Calculations on a neutral sulfur-site vacancy (V$_{S}$) (site 5 of 5) in HfS$_{10}$Ti$_{4}$ (P$\bar{3}$m1) (cell size N$_{atoms}$ = 45) with HSE06+D3(BJ) yield a theoretical max. energy gap near E$_{F}$ of 0.480 eV and a theoretical gap between the highest occupied and lowest unoccupied levels of 0.045 eV. Calculations on a sheet of Pb5S2I6 (C2/m) (3 layers) with LDA yield a theoretical minimum direct band gap of 1.676 eV. In the lab, bulk Pb5S2I6 (C2/m) shows a band gap of 1.73 eV (diffuse reflectance).